| crystal | space group | functional | remark | result | experimental value |
|---|---|---|---|---|---|
| MnFeO$_{3}$ | Cc, no. 9 | r²SCAN+U | - | density 5.17 g/cm³; energy above competing phases 30 meV/atom | MnFeO3 (bixbyite, Ia-3): density 5.032 g/cm³ (X-ray) |
| double perovskite La$_{2}$CuRuO$_{6}$ | - | r2SCAN meta-GGA | - | net moment 0.30 μB/atom | - |
| Y$_{3}$Ru$_{2}$Si$_{3}$ | Cmcm, no. 63 | r2SCAN meta-GGA | - | energy of formation -0.91 eV/atom | - |
| Cd(OH)2 | Pmn21 | HSE06 hybrid DFT | - | computed band gap 3.41 eV | Cd(OH)2 (P-3m1): band gap 4.45 eV (nanostructure, 40 nm, optical absorption) |
| Na$_{2}$PdH$_{4}$ | I4/mmm, no. 139 | r2SCAN meta-GGA | - | energy of formation -0.32 eV/atom | - |
| Cs$_{2}$PbCuCl$_{6}$ | Fm$\bar{3}$m, no. 225 | r²SCAN+rVV10 | - | volume 28.2 Å³/atom | - |
| SrCaGe | Pnma | HSE06 hybrid DFT | - | computed least direct gap 0.87 eV; density 3.59 g/cm³; energy above competing phases -31 meV/atom | - |
| LiCuSnF$_{6}$ | R3, no. 146 | r2SCAN meta-GGA | - | energy of formation -2.44 eV/atom | - |
| Ca3Ho4O9 | C2/m | HSE06 hybrid DFT | 4f levels left out | computed band gap 4.85 eV | - |
| KLaO$_{2}$ | P6$_{3}$/mmc, no. 194 | r²SCAN+rVV10 | - | energy of formation -2.90 eV/atom | - |
| FeNiB | Fmmm, no. 69 | r2SCAN meta-GGA | - | energy of formation -0.21 eV/atom | - |
| Li$_{4}$YAl$_{8}$ | I4/mmm, no. 139 | DFT (PBE) | - | density 2.37 g/cm³; cohesive energy 3.12 eV/atom; states at Fermi level 0.42 per eV per atom | - |